Simulation summary

crystal, space group, case, functional, remark, result, experimental value
VC, "P63/mmc, #194", relaxed from the NiAs structure type, LDA, -, electronic DOS g(EF) 0.769 states/eV per atom; average band velocity magnitude at EF 2.780 10⁵ m/s; E − E_rocksalt 270.7 meV/atom, -
Pd2BiAs, P-6m2, -, LAK, doubtful: it relaxed to a cell whose proportions differ from the given one's by over 8%, electronic DOS g(EF) 0.517 states/eV per atom; average band velocity magnitude at EF 7.258 10⁵ m/s, -
Ta, "Fm-3m, #225", -, PBE, -, electronic DOS g(EF) 1.184 states/eV per atom; average band velocity magnitude at EF 5.755 10⁵ m/s, -
CoPd3Si4, "Pm, #6", -, PBE, -, electronic DOS g(EF) 0.250 states/eV per atom, -
HfWS3Se, "P3m1, #156", in the unit cell of ReWS3Se, TPSS, -, electronic DOS g(EF) 0.228 states/eV per atom, -
HfV, "R-3m, #166", -, r2SCAN, -, electronic DOS g(EF) 1.560 states/eV per atom; average band velocity magnitude at EF 3.925 10⁵ m/s, -
PtNi3Al4, P4/mmm, "+2.4% biaxial strain in the (001) plane, other dimensions held", r2SCAN, -, electronic DOS g(EF) 0.415 states/eV per atom, -
GaAs, P63/mmc, -, RPBE, -, electronic DOS g(EF) 0.479 states/eV per atom; average band velocity magnitude at EF 7.283 10⁵ m/s; energy difference ΔE with respect to the zincblende phase 376.6 meV/atom, -
Ti2SeTe3, "P3m1, #156", in the unit cell of Mo2SeTe3, rev-vdW-DF2, -, electronic DOS g(EF) 0.582 states/eV per atom; elastic constant C11 54.32 GPa; elastic constant C12 76.90 GPa; elastic constant C13 18.55 GPa; elastic constant C33 53.84 GPa; elastic constant C44 6.83 GPa, -
MoWC2, P3m1, -, PBEsol, -, electronic DOS g(EF) 0.283 states/eV per atom; average band velocity magnitude at EF 3.429 10⁵ m/s, -
RuCo2, Fm-3m, -, PBE, -, electronic DOS g(EF) 1.157 states/eV per atom; spin polarization around the Fermi energy 56.16 %; largest local spin magnetic moment μ_spin 0.941 Bohr magnetons, -
MnFeCl4, -, two-dimensional crystal, r2SCAN, -, electronic DOS g(EF) 0.886 states/eV per atom; spin polarization around the Fermi energy -100 %; largest local spin magnetic moment μ_spin 4.401 Bohr magnetons, -
NiS, Fm-3m, -, r2SCAN, -, electronic DOS g(EF) 0.617 states/eV per atom; average band velocity magnitude at EF 7.178 10⁵ m/s, -
VTaNbC3, "P3m1, #156", -, PBEsol, -, electronic DOS g(EF) 0.397 states/eV per atom, -
Fe2Co2PdPtMnNi, R3m, at 6 GPa, optB86b-vdW, -, electronic DOS g(EF) 1.235 states/eV per atom; spin polarization around the Fermi energy -59.98 %; largest local spin magnetic moment μ_spin 3.288 Bohr magnetons, -
L12 FeNi3, Pm-3m, +1.5% uniaxial strain along [001], PBEsol, -, electronic DOS g(EF) 0.766 states/eV per atom; average band velocity magnitude at EF 3.239 10⁵ m/s; spin polarization around the Fermi energy -60.77 %; largest local spin magnetic moment μ_spin 2.868 Bohr magnetons; strain-induced change in total energy 1.400 meV/atom; applied uniaxial stress (σ > 0 for tension) 2.939 GPa, "unstrained FeNi3 (Pm-3m): ordered moment 2.97 μB (for Fe, neutron diffraction)"
AuSbS2, "C2/m, #12", at p = 4 GPa, PBE+D3(BJ), doubtful, electronic DOS g(EF) 0.314 states/eV per atom; average band velocity magnitude at EF 7.037 10⁵ m/s, -
SrCuNiAs2, I-4m2, +3% uniaxial strain along [100], r2SCAN, -, electronic DOS g(EF) 0.406 states/eV per atom; strain-induced change in total energy 4.802 meV/atom; applied uniaxial stress (σ > 0 for tension) 2.419 GPa, -
Zr3C, "R-3c, #167", -, PBE, -, electronic DOS g(EF) 0.885 states/eV per atom, -
TaMoS4, "P-6m2, #187", at p = 0.5 GPa, optB88-vdW, -, electronic DOS g(EF) 0.425 states/eV per atom, -
SnGe, "C2/m, #12", -, r2SCAN, -, electronic DOS g(EF) 0.441 states/eV per atom, -
Cu5NiSn2, Pmm2, -, BLYP, -, electronic DOS g(EF) 0.353 states/eV per atom, -
Bi2TaS3, P-3m1, at 1 GPa, LDA, doubtful, electronic DOS g(EF) 0.623 states/eV per atom, -
BaAg2As2, "I4/mmm, #139", -, PBEsol, -, electronic DOS g(EF) 0.421 states/eV per atom, -
MoReSe4, "P-6m2, #187", in the unit cell of MoReS4, r2SCAN, -, electronic DOS g(EF) 0.492 states/eV per atom, -
θ-TaN, -, +2.4% (0001) biaxial strain, PBE, -, electronic DOS g(EF) 0.036 states/eV per atom; strain-induced change in total energy 29.09 meV/atom; average of the two in-plane principal stresses (tension taken as positive) 17.04 GPa, -
body-centered cubic Nb, -, -, r2SCAN, -, electronic DOS g(EF) 1.430 states/eV per atom; average band velocity magnitude at EF 6.127 10⁵ m/s, -
MnS, P63/mmc, at 9 GPa, WC, -, electronic DOS g(EF) 0.257 states/eV per atom; largest local spin magnetic moment μ_spin 2.782 Bohr magnetons, "MnS (α, Fm-3m) at ambient pressure: ordered moment 5 μB (for Mn, low temperature, neutron diffraction)"
rock-salt TiN, Fm-3m, "+2% uniaxial strain along [001], other dimensions held", PBEsol, -, electronic DOS g(EF) 0.419 states/eV per atom; average band velocity magnitude at EF 7.169 10⁵ m/s; strain-induced change in total energy 7.077 meV/atom; applied uniaxial stress (σ > 0 for tension) 11.75 GPa, -
MgCoNi2C, "P4/mmm, #123", +3% [100]/[001] shear strain, PBE, -, electronic DOS g(EF) 0.693 states/eV per atom, -
Sr2ZrVO6, "P4/mmm, #123", -, WC, -, electronic DOS g(EF) 0.258 states/eV per atom; spin polarization around the Fermi energy 99.98 %; largest local spin magnetic moment μ_spin 0.921 Bohr magnetons, -
Mo2Co3Ni3, Pmmm, -, RPBE, -, electronic DOS g(EF) 1.217 states/eV per atom, -